* rhombohedral BaScB₂O₆ (R-3, rhombohedral), Si_B center, substituted fraction x = 1/8: PET-MAD-S 1.6 (machine-learned potential) substitution energy -1.70 eV
* tetragonal AgIn₄AlSe₈ (P-42m, tetragonal), Hᵢ[0] center, 28 atoms per supercell, pure elements as reference: r²SCAN (remark: doubtful: the cell, or its vacuum, may be too small for this result) defect formation energy 1.23 eV
* trigonal Nb₅WC₃ (P3m1, trigonal), Ta_W center, substituted fraction x = 1/4: PET-OMat-S (machine-learned potential) substitution energy -0.90 eV
* tetragonal MoSn₂O₆ (P4₂/mnm, tetragonal), (001)-oriented surface, slab thickness = 14.6 Å: PBEsol+DMFT max. long-lived d moment (PM state) 1.801 μB, largest instantaneous d-shell magnetic moment 2.159 μB
* CaScZnGa, (110) thin film, ≈7-Å-thick layer: r²SCAN density of states N(E) averaged over approximately EF ± 0.2 eV 0.564 states/eV per atom
* Fe2CoNi (R3m), (11-20) surface, 7.4 Å film: PBEsol (remark: doubtful: the cells may differ in a second way, such as a distortion that only some of them made, so their differences needn't come from the stated change) density of states N(E) averaged over approximately EF ± 0.2 eV 1.121 states/eV per atom, spin polarization P close to the Fermi level -66.60 %
* rhombohedral MnGeTe₃ (R-3, rhombohedral): PBEsol+DMFT max. long-lived d moment (PM state) 3.919 μB, largest instantaneous d-shell magnetic moment 4.025 μB
* orthorhombic copper(III) oxide (Fdd2, orthorhombic): HSE06 V/N 10.0 Å³/atom
* Sb4Se3Te3, neutral Sb vacancy (site 2 of 4) in a sheet, 20-atom cell, from the pure elements: r²SCAN+D4 (remark: doubtful: it includes the strain energy of another functional's geometry) defect formation energy 1.83 eV
* Sr2NF (Fd-3m), (001) surface, 10.6 Å film: HSE06 calculated smallest valence-to-conduction band gap at the same k-point 1.644 eV
* Zn2SeTe (Cm), (010) surface, 4.1 Å film: r²SCAN electron affinity 2.91 eV
* tetragonal CaLa₂O₂ (I4/mmm, tetragonal): LDA softest optical mode frequency at q = 0 (negative if unstable) 68.31 cm^-1
* rhombohedral Y₈C₃NS₄ (R-3m, rhombohedral), V_S[0] center (site 2 of 2), 32-atom supercell: HSE06 density of states N(E) averaged over approximately EF ± 0.4 eV 0.165 states/eV per atom
* trigonal TaTi₂C₃ (P-3m1, trigonal), (10-10)-oriented surface, slab thickness = 10.7 Å: HSEsol density of states N(E) averaged over approximately EF ± 0.2 eV 0.174 states/eV per atom
* rhombohedral ScVCr₂O₆ (R3, rhombohedral), Vac_Sc[0] center, 40-atom supercell: r²SCAN net spin magnetization integrated over the cell 19 μB, maximum site-projected spin moment 2.558 μB
* rhombohedral lead metastannate (R-3, rhombohedral): r²SCAN V/N 17.4 Å³/atom; vs expt.: PbSnO3 (Fd-3m): volume = 15.39 Å³/atom (diffraction)